DFT results

Fe5N6Sn [C2/m] | LDA | net magnetic moment μ: 1.0 μB/atom
Fe2Te3O9 [P63/m] | PBE+U | net magnetic moment μ: 0.0 μB/atom
ErZn [Pm-3m], in the LaZn lattice | PBEsol | net magnetic moment μ: 1.2 μB/atom
Fe9Co7 [Pm-3m], -2.4% uniaxial strain along [110] | PBE | net magnetic moment μ: 2.3 μB/atom
Co9Fe [P-6m2], at 1.5 gigapascals | WC | net magnetic moment μ: 1.6 μB/atom
MnFeCoNi [Cmmm], at 1.5 GPa | r2SCAN | net magnetic moment μ: 1.7 μB/atom [observed: MnFeCoNi (fcc, Fm-3m) at ambient pressure: saturation moment per atom 0.19 μB (as-cast, not at 0 K)]
MoO2 [Fm-3m] | r2SCAN+D3(BJ) | net magnetic moment μ: 0.7 μB/atom
Co2Pd5Pt [Pm] | PW91 | net magnetic moment μ: 0.7 μB/atom
Al6Pt3Ti [Amm2], at 5 gigapascals | PBEsol | net magnetic moment μ: 0.1 μB/atom
AgLi3Ni3O8 [R-3m] | PBE | net magnetic moment μ: 0.1 μB/atom
CoF16Mg3Sr4 [Cm] | PBE+U | net magnetic moment μ: 0.1 μB/atom
MnPd [P4/mmm] | LAK | net magnetic moment μ: 0.0 μB/atom
Mn5Sn2Ti [Amm2], (100) in-plane biaxial strain of +3%, no out-of-plane cell relaxation | PBE (remark: doubtful) | net magnetic moment μ: 1.3 μB/atom
H6LiPbTi [F-43m] | PBE | net magnetic moment μ: 0.1 μB/atom
ordered MnSe0.5Te0.5 [P-6m2], in the Mn2STe lattice | PBEsol | net magnetic moment μ: 0.0 μB/atom
As2Co2La [I4/mmm], ε_biax = +3% in the (001) plane | MS2 | net magnetic moment μ: 0.4 μB/atom [observed: As2Co2La (I4/mmm): net moment 0.176 μB/atom (with 1.98 Co atoms per formula unit, at 10 K, from the magnetisation in a field, on a polycrystal)]